Simulation summary

compound  symmetry  experimental value  functional  remark  volume [Å³/atom]
rock-salt KCl  Fm-3m  volume = 30.94 Å³/atom (diffraction)  PBE+D3(BJ)  -  31.0
rhombohedral LaFeO3  R-3c  LaFeO3 (Pnma): volume = 12.14 Å³/atom (275 K, diffraction)  r2SCAN meta-GGA  doubtful  12.2
TiCo2InN  P4/mmm  -  DFT (PBEsol)  -  12.1
ordered Na0.5Li2.5Sb  P3m1, No. 156  -  DFT-LDA  -  20.0
Rh3Si2  P-3m1, No. 164  -  DFT (PBEsol)  -  13.8
CuAgS  Cmcm, No. 63  volume = 18.00 Å³/atom (diffraction)  PET-MAD-S 1.6 (machine-learned potential)  -  18.1
ordered LiCl0.5I0.5  R-3m, No. 166  -  PET-OMat-S (machine-learned potential)  -  22.2
MnVBe  Ama2, No. 40  -  DFT (PBEsol)  -  10.4